Calculated properties

LDA gives a sheet of MnBi2Te4 in R-3m (1 layer) a cleaving energy of 0.33 J/m2.
PBE gives the (0001) surface plane of Rb3Bi in P6_3/mmc, #194 (film thickness 17.4 Å) (remark: doubtful: the gap is so narrow that the bands may be crossed or inverted) a calculated band gap of 0.02 eV.
PBEsol gives the point defect V_Y^0 in YMnCo in Imma, #74 (36-atom simulation cell) an average outward relaxation of the first-neighbor shell around the defect of -0.040 angstrom and a maximum atomic displacement in the host lattice of 0.706 angstrom.
r²SCAN gives B2 FeCo in Pm-3m a largest atomic spin magnetic moment of 2.990 μ_B. In experiments on FeCo (Pm-3m), the ordered moment is 2.9 μB (for Fe).
PBE predicts that Pb2AlTaO6 in Fm-3m, #225 has a directionally averaged hole effective mass (harmonic mean) of 0.445 m_e.
LDA gives the (110) surface plane of TiTaGe2Si2 in F222, #22 (film thickness 8.4 Å) a D(E) averaged from about 0.2 eV below to about 0.2 eV above E_F of 0.623 states/eV per atom.
PET-OMat-S (machine-learned potential) predicts that the (001) surface plane of bcc Fe in Im-3m, #229 (film thickness 9.9 Å) has an E_surf of 2.67 J/m2. Measurements on Fe (α (bcc), Im-3m) find a mean surface energy of 2.2 J/m².
vdW-DF-cx gives a 2D form of γ-GaSe in R3m, #160 (thickness 1 layer) an electron band mass of 0.15 m_e.
optB88-vdW predicts that C substituting for B in α-MoB2 in P6/mmm (1 in 16) has a D(E) averaged from about 0.4 eV below to about 0.4 eV above E_F of 0.473 states/eV per atom.
PBE gives Se substituting for P in Ta2AsP in Imm2 (1 in 9) (remark: doubtful: the average over energy may be far from the value at the Fermi level itself, and can even change the other way) a D(E) averaged from about 0.4 eV below to about 0.4 eV above E_F of 0.215 states/eV per atom.
LDA predicts that the (001) surface of Cu in Fm-3m (14.3 Å film) has a D(E) averaged from about 0.2 eV below to about 0.2 eV above E_F of 0.284 states/eV per atom.
PBE predicts that vacancy-ordered double perovskite Rb2TeCl6 in Fm-3m, #225 has an enthalpy of formation of -1.34 eV/atom. In the lab, it shows a formation enthalpy of -1231 kJ/mol (powder, 298 K, solution calorimetry in hydrochloric acid).
PBE gives the (11-20) surface plane of ordered CuAl0.5Ga0.5O2 in P-3m1, #164 (film thickness 7.4 Å) an electron affinity (EA) of 3.86 eV.
PET-OMAD-S (machine-learned potential) predicts that the (11-20) surface plane of Mo2N in R-3m, #166 (film thickness 5.8 Å) has an E_surf of 3.16 J/m2.
r2SCAN+D3(BJ) gives the (110) surface plane of zinc-blende CuCl (film thickness 5.6 Å) (remark: doubtful: it includes the strain energy of another functional's geometry) an E_surf of 0.16 J/m2.
PBE+SOC predicts that the point defect Ni_Co (site 2 of 2) in TaWCo6 in P-6m2, #187 (doped with 16.7% nickel and biaxially strained by +0.75% in the (0001) plane) has a D(E) averaged from about 0.4 eV below to about 0.4 eV above E_F of 0.844 states/eV per atom.
Stillinger-Weber (force field) gives Hg2ZnTe2S in Cm, #8 a transverse wave speed c_T in a polycrystalline solid of 1.587 km s⁻¹ and a Debye temperature derived from elastic moduli of 173.5 K.
SevenNet-l3i5 (machine-learned potential) gives CdHgSeTe in P3m1 a mean atomic volume of 33.6 A^3/atom.
optB86b-vdW predicts that the (110) surface plane of MoCoSi in F-43m, #216 (film thickness 9.7 Å) has a workfunction of 4.86 eV.
r²SCAN predicts that the (010) surface plane of FeB-type YNi in Pnma, #62 (film thickness 8.2 Å) has an E_surf of 1.38 J/m2.
PBE gives CsSrI2Cl in Pm, #6 (remark: doubtful: the cell and its end members may not have kept one structure) a ΔE_mix vs. P1 CsSrCl3 and P1 CsSrI3 of -2.612 meV atom⁻¹.
PBEsol predicts that PtPdRu2Ni2Si3 in Amm2, #38 has a mean atomic volume of 12.7 A^3/atom.
PET-OMAD-S (machine-learned potential) predicts that LiAg3 in I4/mmm, #139 has an enthalpy of formation of -0.13 eV/atom.
r²SCAN gives ZnFe7 in P4/mmm, #123 (middle dopant–dopant configuration) a D(E) averaged from about 0.4 eV below to about 0.4 eV above E_F of 0.625 states/eV per atom, a degree of spin polarisation around E_F of -53.96 %, a total spin moment m_s of the cell of 36.61 μ_B, a largest atomic spin magnetic moment of 2.775 μ_B and a pair interaction energy E_int (negative values indicate attraction) of 0.106 eV.
MACE-MPA-0 (machine-learned potential) gives Mg2Zn2CdO5 in Cm an enthalpy of formation of -1.95 eV/atom.
PBEsol predicts that the (100) surface plane of tetragonal SnP (film thickness 7.6 Å) has a workfunction of 4.65 eV.
PBE gives a 2D form of Sn2PtS2Se4 in Cm, #8 (thickness 1 layer) (remark: doubtful: it includes the strain energy of another functional's geometry) an enthalpy of formation of -0.35 eV/atom.
PBEsol gives ordered ZnS0.5Se0.5 in P3m1, #156 a lattice parameter along the a axis of 3.882 angstrom and a unit cell dimension c of 12.75 angstrom.
PBEsol gives the (110) surface plane of clausthalite (PbSe) (film thickness 13.1 Å) an E_surf of 0.40 J/m2.
PBE predicts that the (100) surface plane of TiCoSi in Pnma, #62 (film thickness 9.2 Å) has a D(E) averaged from about 0.2 eV below to about 0.2 eV above E_F of 0.832 states/eV per atom.
PBE gives the (010) surface plane of Cd2ZnSSe2 in Cm, #8 (film thickness 8.4 Å) a calculated direct gap E_g,dir of 1.574 eV.
PBEsol gives the (11-20) surface of NaCrSe2 in R-3m (5.6 Å film) a workfunction of 4.00 eV.